Task: estimate the PBEsol result for ZnHgSSe (R3m) (under uniaxial strain of -1% in the [0001] direction).
Answer: lattice constant a 4.084 Å, lattice constant c 19.75 Å, theoretical density 6.581 g/cc, mean nearest-neighbour distance 2.401 Å, minimum first-shell coordination distance d_min of Se 2.471 Å and distance from Se to its farthest first-shell neighbor 2.626 Å

Task: estimate the PBE result for MoTiN₂ (R3̄m) (at 3 gigapascals).
Answer: lattice constant a 2.998 Å, lattice constant c 15.04 Å, theoretical density 7.310 g/cc, mean nearest-neighbour distance 2.116 Å, minimum first-shell coordination distance d_min of Ti 2.095 Å and distance from Ti to its farthest first-shell neighbor 2.095 Å

Q: What does PBE give for SnAl₂SrO₆ (R32)?
A: The lattice constant a is 5.317 Å, the lattice constant c is 13.20 Å, the theoretical density is 5.493 g/cc and the mean nearest-neighbour distance is 1.983 Å.

Q: What does PBEsol give for Nb₃Ta₃C₂N₄ (Cm) (at 2.5 gigapascals)?
A: The lattice constant a is 12.06 Å, the lattice constant b is 2.989 Å, the lattice constant c is 7.499 Å, the theoretical density is 11.87 g/cc, the mean nearest-neighbour distance is 2.181 Å and the minimum first-shell coordination distance d_min of Nb is 2.165 Å.

Task: estimate the PBE result for Ti2SiGe (Pmmm) (-0.5% biaxial strain in the (001) plane).
Answer: lattice constant a 3.644 Å, lattice constant b 3.764 Å, lattice constant c 4.494 Å, theoretical density 5.292 g/cc, mean nearest-neighbour distance 2.619 Å and minimum first-shell coordination distance d_min of Ge 2.619 Å

Q: What does PBEsol give for Al₂GaInSb₄ (Cm) (under uniaxial strain of +0.5% in the [001] direction)?
A: The lattice constant a is 14.56 Å, the lattice constant b is 4.398 Å, the lattice constant c is 7.672 Å, the theoretical density is 4.978 g/cc, the mean nearest-neighbour distance is 2.669 Å and the minimum first-shell coordination distance d_min of In is 2.782 Å.

Task: estimate the PBE result for InAl₃P₄ (Amm2).
Answer: lattice constant a 3.970 Å, lattice constant b 7.943 Å, lattice constant c 11.22 Å, theoretical density 2.999 g/cc, mean nearest-neighbour distance 2.402 Å and minimum first-shell coordination distance d_min of P 2.361 Å

Task: estimate the PBE result for GaScAl2O6 (R3).
Answer: lattice constant a 5.032 Å, lattice constant c 13.50 Å, theoretical density 4.452 g/cc, mean nearest-neighbour distance 1.928 Å, minimum first-shell coordination distance d_min of O 1.896 Å and distance from O to its farthest first-shell neighbor 2.200 Å

Q: What does r2SCAN give for ScKSTe (Pmm2)?
A: The lattice constant a is 4.205 Å, the lattice constant b is 4.577 Å, the lattice constant c is 7.689 Å, the theoretical density is 2.734 g/cc and the mean nearest-neighbour distance is 2.713 Å.

Q: What does PBEsol give for Zr₂GeSiO₈ (P3) (under uniaxial strain of +1.5% in the [112̄0] direction)?
A: The lattice constant a is 5.862 Å, the lattice constant c is 9.635 Å, the theoretical density is 2.358 g/cc, the mean nearest-neighbour distance is 1.728 Å, the minimum first-shell coordination distance d_min of Ge is 1.741 Å and the distance from Ge to its farthest first-shell neighbor is 1.741 Å.

Q: What does r2SCAN give for CsLiZnF4 (P4/mmm) (at 6 GPa)?
A: The lattice constant a is 3.936 Å, the lattice constant c is 6.482 Å, the theoretical density is 4.651 g/cc, the mean nearest-neighbour distance is 2.106 Å, the minimum first-shell coordination distance d_min of F is 1.919 Å and the distance from F to its farthest first-shell neighbor is 1.968 Å.

Task: estimate the PBE result for NbTiSr₂O₆ (P4/mmm) (at 4 gigapascals).
Answer: lattice constant a 3.973 Å, lattice constant c 7.935 Å, theoretical density 5.461 g/cc, mean nearest-neighbour distance 2.128 Å, minimum first-shell coordination distance d_min of Nb 1.987 Å and distance from Nb to its farthest first-shell neighbor 2.000 Å

Q: What does PBE give for TiHfSi₄ (Amm2)?
A: The lattice constant a is 3.616 Å, the lattice constant b is 3.612 Å, the lattice constant c is 14.13 Å, the theoretical density is 6.093 g/cc, the mean nearest-neighbour distance is 2.537 Å and the minimum first-shell coordination distance d_min of Ti is 2.615 Å.

Q: What does PBE give for silica (Cc) (under uniaxial strain of +2% in the [010] direction)?
A: The lattice constant a is 5.087 Å, the lattice constant b is 8.975 Å, the lattice constant c is 8.478 Å, the theoretical density is 2.062 g/cc, the mean nearest-neighbour distance is 1.622 Å and the minimum first-shell coordination distance d_min of O is 1.619 Å.
In experiments on SiO2 (Cc), a = 18.49, b = 4.991 Å (single crystal, single-crystal X-ray diffraction, on the paper's own axes). In experiments on unstrained SiO2 (low tridymite (monoclinic), Cc), the density is 2.27 g/cm³ (293 K).

Q: What does PBE give for Sn₅FePd₄Y₃ (C2/m)?
A: The lattice constant a is 17.59 Å, the lattice constant b is 4.457 Å, the lattice constant c is 14.26 Å and the interaxial angle β in the conventional cell is 100.6 °.

Task: estimate the PBEsol result for Mg₄Se₃Te (Cm) (under biaxial strain of +1.5% in the (001) plane).
Answer: lattice constant a 15.97 Å, lattice constant b 4.373 Å, lattice constant c 7.372 Å, theoretical density 3.403 g/cc, mean nearest-neighbour distance 2.607 Å and minimum first-shell coordination distance d_min of Mg 2.576 Å

Q: What does r2SCAN give for Pb₂STe (Pmm2) (under biaxial strain of -3% in the (100) plane)?
A: The lattice constant a is 4.525 Å, the lattice constant b is 6.094 Å, the lattice constant c is 4.470 Å, the theoretical density is 7.735 g/cc, the mean nearest-neighbour distance is 2.967 Å and the minimum first-shell coordination distance d_min of S is 2.857 Å.

Task: estimate the PBE result for NiSrAs (P2₁3).
Answer: lattice constant a 6.402 Å

Q: What does PBE+D3(BJ) give for In₃Te₄ (R3̄m) (under biaxial strain of +1.6% in the (0001) plane)?
A: The lattice constant a is 4.354 Å, the lattice constant c is 39.17 Å, the theoretical density is 6.624 g/cc, the mean nearest-neighbour distance is 2.968 Å, the minimum first-shell coordination distance d_min of In is 2.905 Å and the distance from In to its farthest first-shell neighbor is 3.206 Å.
Experiment gives unstrained In3Te4 (hR7, R-3m) a = 4.27, c = 40.9 Å.

Task: estimate the r2SCAN result for a 2D slab of SnHf₂S₃Se₃.
Answer: lattice constant a 3.721 Å, lattice constant b 19.33 Å, mean nearest-neighbour distance 2.591 Å, distance between the outermost atomic planes 3.316 Å, minimum first-shell coordination distance d_min of Hf 2.528 Å and distance from Hf to its farthest first-shell neighbor 2.679 Å

Task: estimate the PBEsol result for AuK₂As (Cmcm) (under biaxial strain of -2% in the (001) plane).
Answer: lattice constant a 9.716 Å, lattice constant b 7.395 Å, lattice constant c 6.279 Å, theoretical density 5.154 g/cc, mean nearest-neighbour distance 2.881 Å and minimum first-shell coordination distance d_min of Au 2.487 Å

Task: estimate the PBE result for Ba4PbTi5O15 (P4/mmm).
Answer: lattice constant a 4.007 Å, lattice constant c 20.02 Å, theoretical density 6.385 g/cc and mean nearest-neighbour distance 2.164 Å

Q: What does PBE give for NiTiGe₃ (Cmmm)?
A: The lattice constant a is 4.110 Å, the lattice constant b is 20.84 Å and the lattice constant c is 3.852 Å.

Task: estimate the r2SCAN result for SnWO5 (Pmm2) (at 8 GPa).
Answer: lattice constant a 3.776 Å, lattice constant b 13.20 Å, lattice constant c 3.778 Å, theoretical density 6.747 g/cc and mean nearest-neighbour distance 1.869 Å

Q: What does PBE+U give for Cr₄Li₂O₇ (C2/c)?
A: The lattice constant a is 7.540 Å, the lattice constant b is 15.67 Å, the lattice constant c is 5.404 Å and the interaxial angle β in the conventional cell is 115.1 °.

Q: What does r2SCAN give for Sn₄Se₅S₃ (Cm)?
A: The lattice constant a is 13.14 Å, the lattice constant b is 7.531 Å, the lattice constant c is 7.698 Å, the theoretical density is 5.161 g/cc, the mean nearest-neighbour distance is 2.642 Å and the interaxial angle β in the conventional cell is 125.3 °.

Q: What does PBE give for GaInPAs (R3m) (under biaxial strain of -2% in the (0001) plane)?
A: The lattice constant a is 4.058 Å, the lattice constant c is 20.48 Å, the theoretical density is 4.953 g/cc, the mean nearest-neighbour distance is 2.442 Å, the minimum first-shell coordination distance d_min of Ga is 2.377 Å and the distance from Ga to its farthest first-shell neighbor is 2.488 Å.

Q: What does PBE+D3(BJ) give for Zr2SSeTe2 (P3m1) (-1% uniaxial strain along [1-100])?
A: The lattice constant a is 3.711 Å, the lattice constant c is 13.03 Å, the theoretical density is 5.825 g/cc, the mean nearest-neighbour distance is 2.716 Å, the minimum first-shell coordination distance d_min of S is 2.548 Å and the distance from S to its farthest first-shell neighbor is 2.550 Å.

Task: estimate the PBEsol result for CuAgAs₂S₂ (Pmn2₁) (under uniaxial strain of -0.5% in the [100] direction).
Answer: lattice constant a 3.790 Å, lattice constant b 11.70 Å, lattice constant c 5.610 Å, theoretical density 5.147 g/cc, mean nearest-neighbour distance 2.300 Å and minimum first-shell coordination distance d_min of Ag 2.465 Å

Task: estimate the PBE result for AlGaIn₂S₆ (R3) (at 1 gigapascals).
Answer: lattice constant a 6.384 Å, lattice constant c 17.08 Å, theoretical density 4.286 g/cc, mean nearest-neighbour distance 2.433 Å, minimum first-shell coordination distance d_min of Ga 2.409 Å and distance from Ga to its farthest first-shell neighbor 2.634 Å

Q: What does PBEsol give for Co₆NbTa (P6̄m2) (under uniaxial strain of -1.2% in the [0001] direction)?
A: The lattice constant a is 5.113 Å, the lattice constant c is 4.044 Å, the theoretical density is 11.38 g/cc, the mean nearest-neighbour distance is 2.451 Å, the minimum first-shell coordination distance d_min of Ta is 2.553 Å and the distance from Ta to its farthest first-shell neighbor is 2.558 Å.

Task: estimate the LDA result for PbHgS2 (R-3m) (at 2 GPa).
Answer: lattice constant a 3.969 Å, lattice constant c 18.99 Å, theoretical density 9.075 g/cc, mean nearest-neighbour distance 2.748 Å, minimum first-shell coordination distance d_min of Pb 2.866 Å and distance from Pb to its farthest first-shell neighbor 2.866 Å